Computed values

formula, symmetry, system, theory, remark, result, experiment
pyrochlore In₂Ge₂O₇, -, +2.4% [110] uniaxial strain, HSE06 hybrid DFT, -, density 6.976 g/cm³; mean distance to the nearest neighbour 1.938 Å; shortest distance from Ge to its first shell of neighbours 1.854 Å; longest distance from Ge to its first shell of neighbours 1.930 Å; mean transverse strain -0.774 %, -
Cu1 O3 Sn2, No. 99, +0.75% [110] uniaxial strain, r2SCAN+D3(BJ), -, mean transverse strain -0.245 %, -
LiNi3C, Pm-3m, -, MS-PBEl, -, computed band gap 0.00 eV, -
Al2 Hf1 Mg1 O6, No. 164, -, rev-vdW-DF2, -, computed smallest direct gap 2.180 eV, -
Sr3Ge2O7, I4/mmm, -, DFT (PBEsol), -, volume 12.1 Å³ per atom, -
As1 O6 Sb1 U1, -, "isolated sheet, +3% in-plane biaxial strain", r2SCAN meta-GGA, -, computed band gap 2.27 eV, -
Fe1 Ir6 Ti1, No. 187, -, DFT (PBEsol), not the ground state, net magnetic moment 0.24 μB per atom, -
Ga3 La1, No. 139, -, DFT (PBEsol), -, computed band gap 0.00 eV, -
Hf4IrRhCo2, Amm2, -, HSE06 hybrid DFT, doubtful: it includes the strain energy of another functional's geometry, formation energy -0.60 eV per atom, -
TeS2, P-3m1, -, HSE06+D3(BJ), -, volume 22.8 Å³ per atom, -
Ag1 Ga1 Sr2, No. 160, -, PET-OMat-S (machine-learned potential), -, lowest optical phonon at the zone centre (negative if imaginary) 69.48 cm⁻¹, -
Al3 Ru5, No. 65, -, r2SCAN meta-GGA, not the ground state, formation energy -0.47 eV per atom, -
Al2 Ir2 Mn1 Pd1 Ti2, No. 115, -, mBEEF, -, density of states within about 0.2 eV of the Fermi level 0.287 states/eV per atom, -
YNi4B, P6/mmm, +1% biaxial strain in the (0001) plane, SevenNet-l3i5 (machine-learned potential), -, volume 12.6 Å³ per atom, -
In2Al4As5Bi, P3m1, -, SCAN, doubtful: the gap is so narrow that the bands may be crossed or inverted, computed smallest direct gap 0.110 eV, -
Cd1 Cs1 Er1 Te3, No. 63, -0.75% [001] uniaxial strain, SevenNet-l3i5 (machine-learned potential), -, volume 38.8 Å³ per atom, "unstrained Cd1 Cs1 Er1 Te3 (Cmcm): volume 36.59 Å³/atom (293 K, diffraction)"
BaSrLaRuO6, F-43m, -, r2SCAN+rVV10, not the ground state, net magnetic moment 0.30 μB per atom, -
Ag2 As2 Au1 K3, No. 12, under biaxial strain of -1.2% in the (001) plane, r2SCAN meta-GGA, -, lattice constant a 10.42 Å; lattice constant b 5.864 Å; lattice constant c 8.015 Å; density 5.199 g/cm³; mean distance to the nearest neighbour 2.885 Å; shortest distance from As to its first shell of neighbours 2.522 Å, -
Bi1 Cl6 Li2 Tl1, No. 148, -, MS-PBEl, doubtful: it includes the strain energy of another functional's geometry, formation energy -1.30 eV per atom, -
Ag1 Pt7, No. 225, -, r2SCAN meta-GGA, -, density 19.83 g/cm³; mean distance to the nearest neighbour 2.794 Å; lattice constant a 7.902 Å; mean distance from the Pt site to its 12 nearest neighbours 2.794 Å, -
Ta3VAu2, P1, -, r2SCAN meta-GGA, -, formation energy -0.06 eV per atom, -
Be1 Ga1 Ir1 Ti1, No. 216, -, PBEsol+DMFT, -, largest lasting moment of a d shell in the paramagnet 0.028 μB; largest instantaneous moment of a d shell 1.603 μB, -
SmFe2C2, I4/mmm, -, DFT (PBEsol), -, bulk modulus 143 GPa, -
Ca1 O9 Sr2 Ti3, No. 6, -, MACE-MPA-0 (machine-learned potential), -, volume 12.1 Å³ per atom, -
Cu2 Ni3 Sn2, No. 12, -, r2SCAN meta-GGA, -, volume 15.7 Å³ per atom, -
Au1 Fe2 Y3, No. 123, -, PET-OMat-S (machine-learned potential), -, bulk modulus 72 GPa, -
HfVO4, C2/m, -, DFT (PBEsol), -, volume 12.8 Å³ per atom, -
Au1 Ir2 Zr1, No. 123, -, OFR2, -, volume 16.0 Å³ per atom, -
Ga1 Ge1 Mn1, No. 129, -, WC, -, density of states within about 0.2 eV of the Fermi level 0.603 states/eV per atom; spin polarisation near the Fermi level -56.92 %; largest spin moment on one atom 1.721 μB; magnetocrystalline anisotropy (positive for an easy axis) 0.094 meV/atom; magnetocrystalline anisotropy per volume (positive for an easy axis) 1.034 MJ/m³; orbital moment of the most magnetic element 0.032 μB, "ordered moment 1.66 μB (Cu2Sb type, for Mn, M(I) site)"
P6 Sc8 Zr1, No. 148, under 1.5 GPa pressure, r2SCAN meta-GGA, -, density of states within about 0.4 eV of the Fermi level 0.442 states/eV per atom; shear modulus (Hill average) 48.40 GPa; Young's modulus (Hill average) 120.6 GPa; elastic constant C11 155.4 GPa; elastic constant C12 59.10 GPa; elastic constant C13 53.38 GPa, -
Ba4 Co1 Cu1 Si6, No. 42, -, DFT (PBEsol), -, density of states within about 0.4 eV of the Fermi level 0.590 states/eV per atom; spin polarisation near the Fermi level -7.71 %; shear modulus (Hill average) 36.73 GPa; Young's modulus (Hill average) 91.62 GPa; largest spin moment on one atom 0.792 μB; Poisson's ratio (Hill average) 0.247, -
chalcopyrite AgInS₂, No. 122, -, DFT (PBEsol), doubtful: the gap is so narrow that the bands may be inverted, hole mass (harmonic mean over directions) 0.142 m_e, -